According to PET-OMAD-S (machine-learned potential), Ta2PdSb3 (space group P-4m2) (on the lattice of Zr2PdSb3) (remark: without LO-TO splitting) has a highest zone-center phonon of 167 cm-1.
At the PET-MAD-S 1.6 (machine-learned potential) level, Zr8Pd (space group I4/mmm) (cell parameters taken from Ta8Pd) (remark: without LO-TO splitting) shows a highest zone-center phonon of 243 cm-1.
At the DFT (r2SCAN) level, 9R-barium ruthenate (remark: without LO-TO splitting) shows a highest zone-center phonon of 645 cm-1. Experimentally, it has a highest zone-centre phonon of 625 cm⁻¹ (9-layer polytype, single crystal, 300 K, Raman scattering).
According to DFT (r2SCAN), MgPb2SnSe4 (space group C2/m) (pressurized to 3 GPa) (remark: without LO-TO splitting) has a highest zone-center phonon of 212 cm-1.
At the GFN1-xTB (tight binding) level, SnGe5 (space group P3m1) (at 3 GPa) (remark: without LO-TO splitting) shows a highest zone-center phonon of 267 cm-1.
At the DFT (r2SCAN) level, B19 MoRh ([100]–[001] shear strain: +4.5%) (remark: without LO-TO splitting) shows a highest zone-center phonon of 237 cm-1.
At the r2SCAN+D3(BJ) level, Nb3MoS8 (space group R3m) ((0001) in-plane biaxial strain of -1.5%) (remark: without LO-TO splitting) shows a highest zone-center phonon of 404 cm-1.
According to DFT (r2SCAN), TaPt2 (space group Cmcm) ([001]–[100] shear strain: +1.5%) (remark: without LO-TO splitting) has a highest zone-center phonon of 181 cm-1.
According to DFT (PBEsol), ScRhCuAl (space group F-43m) (remark: without LO-TO splitting) has a highest zone-center phonon of 291 cm-1.
According to DFT (r2SCAN), In3Ga2Al2P7 (space group R3m) (remark: without LO-TO splitting) has a highest zone-center phonon of 463 cm-1.
At the rVV10 level, C2HgN2 (space group I-42d) (remark: without LO-TO splitting) shows a highest zone-center phonon of 2188 cm-1. As measured, it has a highest zone-centre phonon of 2194 cm⁻¹ (infrared spectroscopy).
At the r2SCAN+D3(BJ) level, SnSTe (space group P6_3mc) (remark: without LO-TO splitting) shows a highest zone-center phonon of 287 cm-1.